When a neutral Ag vacancy in Li3Ag (space group Fm-3m) (32-atom cell) is calculated with GGA-PBEsol, the density of states within about 0.4 eV of the Fermi energy is 0.370 states/eV per atom. We ran LAK on TeSe5 (space group C2) (remark: doubtful: it includes the strain energy of another functional's geometry) and found that its enthalpy of formation is 0.03 eV per atom. When C5HfMo2Nb2 (space group Imm2, orthorhombic) is calculated with PW91, the density of states within about 0.4 eV of the Fermi energy is 0.460 states/eV per atom. We ran PBE+D3(BJ) on MgP2S6Ti (space group C2, monoclinic) (remark: not the ground state) and found that its average spacing between adjacent layers is 6.270 Å. We ran rVV10 on BP (space group P6_3/mmc, hexagonal) and found that its volume is 16.6 A^3/atom. As measured, BP (F-43m) has a volume of 11.77 Å³/atom (diffraction). When a free-standing 2D crystal of S4SnV (space group P2/m, monoclinic) (1 layer thick) is calculated with PBE+D3(BJ), the density of states within about 0.2 eV of the Fermi energy is 0.455 states/eV per atom, the near-EF spin polarization is 73.62 % and the largest local magnetic moment (spin contribution) is 0.838 μB. We ran HSE06@PBE on a (11-20) slab of wurtzite BN (t_film = 5.1 Å) and found that its calculated energy gap is 5.43 eV. In the lab, bulk BN (hexagonal, P63/mmc) shows a band gap of 6.4 eV (approximate). When the point defect Au(Ni) in FeNiSb (space group R3m, rhombohedral) (on 1 of 8 sublattice sites) is calculated with r²SCAN+rVV10 (remark: doubtful: it includes the strain energy of another functional's geometry), the substitution energy E_sub is 1.13 eV. When B2 TiRu (space group Pm-3m) is calculated with GGA-PBEsol, the volume is 14.1 A^3/atom. When it is measured, the volume is 14.47 Å³/atom (diffraction). We ran GGA-PBE on WTiO4 (space group I-4m2) and found that its density of states within about 0.2 eV of the Fermi energy is 0.290 states/eV per atom. When a (100) slab of MnSi4Ta (space group C2/m, monoclinic) (t_film = 3.9 Å) is calculated with PET-OMat-S (machine-learned potential), the surface energy σ is 1.72 J m⁻². When a (11-20) slab of AlGaInP3 (space group P3m1, trigonal) (t_film = 5.9 Å) is calculated with PET-OMat-S (machine-learned potential), the surface energy σ is 0.73 J m⁻². We ran r²SCAN+rVV10 on a (11-20) slab of CdPbTe2 (space group R-3m, rhombohedral) (t_film = 11.2 Å) and found that its IP is 4.76 eV. When Ag3Cd (space group Pnnm) is calculated with MACE-MPA-0 (machine-learned potential), the volume is 18.7 A^3/atom. We ran GGA-PBE on the (111) surface of L12 MnZn3 (space group Pm-3m) (8.8 Å film) (remark: not the ground state; doubtful) and found that its near-EF spin polarization is -26.55 %. When a sheet of HfZrSe2Te2 (space group P2/m) (4 layers) is calculated with PBE+D3(BJ), the average nearest-neighbor distance is 2.741 Å, the height difference Δz between the highest and lowest atoms is 23.02 Å and the average spacing between adjacent layers is 6.426 Å. We ran DFT-LDA on a (11-20) slab of ordered Ga0.6Al0.4Sb (space group R3m, rhombohedral) (t_film = 8.8 Å) (remark: doubtful: it includes the strain energy of another functional's geometry) and found that its surface energy σ is 0.66 J m⁻². When the point defect V(As) (q = 0) in gray As (supercell of 32 atoms) is calculated with PBE+D3(BJ), the calculated occupied-unoccupied gap is 0.000 eV. We ran GGA-PBEsol on the point defect Al(i) (q = 0) in Al6GaSb7 (space group I-4m2, tetragonal) (28-atom simulation cell, with respect to the elemental phases) and found that its ΔEf is 1.92 eV. When Ni3Pd2 (space group I4/mmm, tetragonal) is calculated with SevenNet-l3i5 (machine-learned potential) (remark: doubtful: it relaxed to a cell whose proportions differ from the given one's by over 8%; without LO-TO splitting), the highest phonon wavenumber at q = 0 (without LO–TO splitting) is 286 1/cm. We ran DFT-LDA on the point defect V(N) (q = 0) (site 2 of 3) in Al5GaN6 (space group P31m, trigonal) (supercell of 36 atoms) and found that its total magnetization of the cell is 1 μB and its largest local magnetic moment (spin contribution) is 0.331 μB. When a sheet of 2H-WTe2 (space group P63/mmc) (4 layers) is calculated with HSE06@PBE, the calculated direct band gap is 1.374 eV. We ran GGA-PBEsol on Lu2Si4TaNbO16 (space group P-4m2) and found that its enthalpy of formation is -3.09 eV per atom. We ran r²SCAN+D3(BJ) on the point defect Re(Mo) (next to 6 S) in ordered MoS1.5Te0.5 (space group P3m1, trigonal) (on 1 of 8 sublattice sites) and found that its substitution energy E_sub is 1.86 eV. When a (10-11) slab of IrPd (space group R-3m, rhombohedral) (t_film = 9.4 Å) is calculated with r²SCAN, the density of states within about 0.2 eV of the Fermi energy is 1.221 states/eV per atom. When the point defect Al(As) (q = 0) (next to 3 Al and 1 Ga) in AlAs3GaIn (space group P3m1, trigonal) (24-atom simulation cell, with respect to the elemental phases) is calculated with DFT-LDA (remark: doubtful: it includes the strain energy of another functional's geometry), the ΔEf is 2.63 eV. When a (11-20) slab of Co2CuTa (space group P3m1, trigonal) (t_film = 8.0 Å) is calculated with GGA-PBE, the E_vac − EF is 3.93 eV. We ran PBE+D3(BJ) on a sheet of VSe2 (space group P-3m1) (2 layers) (remark: not the ground state) and found that its density of states within about 0.2 eV of the Fermi energy is 0.650 states/eV per atom, its near-EF spin polarization is -7.12 % and its largest local magnetic moment (spin contribution) is 0.401 μB. When Al2BiLaO6 (space group P4/mmm, tetragonal) is calculated with r²SCAN, the density ρ is 7.711 g/cm3, the average nearest-neighbor distance is 2.041 Å, the average distance between La and its 12 nearest neighbours is 2.666 Å and the average distance between Bi and its 12 nearest neighbours is 2.666 Å. When a (010) slab of O5Ta2 (space group Pmmn, orthorhombic) (t_film = 19.7 Å) is calculated with MACE-MPA-0 (machine-learned potential) (remark: doubtful), the surface energy σ is 0.69 J m⁻². When a (110) slab of stishovite (O2Si) (space group P4_2/mnm, tetragonal) (t_film = 6.0 Å) is calculated with GGA-PBE, the calculated direct band gap is 4.111 eV. When bulk O2Si (P42/mnm) is measured, the optical gap is 8.75 eV (single crystal, 290 K, optical absorption threshold). We ran HSE06@PBE on the point defect V(Te) (q = 0) in Al4SSe2Te (space group P3m1, trigonal) (supercell of 32 atoms) and found that its calculated maximum bandgap in the neighbourhood of the Fermi energy is 1.226 eV and its calculated occupied-unoccupied gap is 1.226 eV.